crystal & symmetry & system & functional & calculated bandgap [eV] & lab value \\
\hline
CaF2-type Ga$_2$Pt & - & biaxial ε$_∥$ = +2%, (110) plane & r2SCAN & 0.00 & unstrained Ga2Pt (CaF2 type, Fm-3m): band gap = 0 eV (a metal, no gap) \\
cubic CdF$_2$ & - & - & HSE06@PBE & 5.09 & band gap = 7.8 eV (an indirect gap, at an unstated temperature) \\
NaCl-type NaBr & - & - & GW (G0W0@LDA) & 6.57 & band gap = 7.5 eV (NaCl structure) \\
NaNCO & No. 160 & biaxial ε$_∥$ = +1.5%, (0001) plane & PBE0@PBE & 6.67 & - \\
zinc-blende BP & No. 216 & - & PBE & 1.25 & band gap = 2.1 eV \\
half-Heusler SnNiTi & - & - & PBEsol0 & 1.31 & - \\
AlB2-type YB2 & P6/mmm & -0.75% biaxial strain in the (10-10) plane & PBEsol & 0.00 & unstrained YB2 (P6/mmm): band gap = 0 eV (metallic, no gap) \\
InRh$_2$Hf & No. 225 & - & LDA & 0.00 & - \\
B$_2$NP & No. 156 & - & HSE06 & 1.12 & - \\
Al$_3$GaSb$_4$ & No. 156 & - & HSE06@PBE & 1.07 & - \\
LuLi & Pm-3m & - & PBEsol & 0.00 & - \\
SiSn & R-3m & - & PBEsol & 0.00 & - \\
Na & R-3m & - & TPSS & 0.00 & Na (bcc, Im-3m): band gap = 0 eV (a metal, no gap) \\
ScInN$_2$ & No. 115 & at the lattice parameters of InGaN$_2$ & MS2 & 1.50 & - \\
fluorite-type In$_2$Au & - & at 2 GPa & WC & 0.00 & In2Au (Fm-3m) at ambient pressure: band gap = 0 eV (a metal, no gap) \\
6H-SiC & P63mc & - & GFN1-xTB (tight binding) & 2.27 & band gap = 3.0 eV (6H, 298 K) \\